monoclinic ordered W₀.₈Mo₀.₂C [Cm] (-2% uniaxial strain along [010]) was studied in r2SCAN meta-GGA, where its volume equals 10.3 Å³/atom.
Within DFT (PBEsol), monoclinic Ni₂Pt₃Co [C2/m] (+0.75% biaxial strain in the (001) plane) is found to have a volume of 13.1 Å³/atom.
orthorhombic RuHfSi₂ [Pmma] was studied in SevenNet-l3i5 (machine-learned potential), where its volume equals 15.8 Å³/atom.
Within PET-MAD-S 1.6 (machine-learned potential), cubic Ga₂Au [Fm-3m] is found to have a volume of 18.8 Å³/atom. In the lab, Ga2Au (Fm-3m) shows a volume of 18.57 Å³/atom (diffraction).
rhombohedral ordered In₀.₂Ga₀.₈P₀.₈Sb₀.₂ [R3m] (+0.5% uniaxial strain along [0001]) was studied in r2SCAN meta-GGA, where its volume equals 23.0 Å³/atom.
Within optB88-vdW, CaF2-type CoSi₂ is found to have a volume of 12.9 Å³/atom. When it is measured, the volume is 12.87 Å³/atom (diffraction).
Within PET-OMat-S (machine-learned potential), ReRu [P3m1] (+1.5% biaxial strain in the (0001) plane) is found to have a volume of 14.7 Å³/atom.
cubic Ag₃LiCl₄ [P-43m] was studied in CHGNet 0.3.0 (machine-learned potential), where its volume equals 26.1 Å³/atom.
Within r2SCAN meta-GGA, orthorhombic ordered In₀.₂₅Ga₀.₇₅As [Amm2] (+4.5% biaxial strain in the (001) plane) is found to have a volume of 25.3 Å³/atom.
Within DFT (PBEsol), rhombohedral AlYO₃ [R32] (-1% uniaxial strain along [0001]) is found to have a volume of 11.3 Å³/atom. Measurements on unstrained AlYO3 (P63/mmc) find a volume of 12.34 Å³/atom (diffraction).
tetragonal Au₂NdSi₂ [I4/mmm] was studied in DFT (PBEsol) (remark: not the ground state), where its volume equals 18.5 Å³/atom. In the lab, it shows a volume of 18.63 Å³/atom (diffraction).
Within PET-MAD-S 1.6 (machine-learned potential), orthorhombic ordered HfSn₀.₅Ge₀.₅O₄ [Cmmm] is found to have a volume of 11.6 Å³/atom.
Within SevenNet-l3i5+D3(BJ) (machine-learned potential), cubic Ge₃As₄ [I-43d] (-1.6% biaxial strain in the (001) plane) is found to have a volume of 21.7 Å³/atom.
Within TPSS, cubic TaGe [F-43m] is found to have a volume of 24.8 Å³/atom.
Within PBE+D3(BJ), In3AlP2Sb2 [Amm2] is found to have a volume of 28.3 Å³/atom.
Within r2SCAN meta-GGA, rhombohedral Al₄C₂Ge [R3m] is found to have a volume of 14.3 Å³/atom.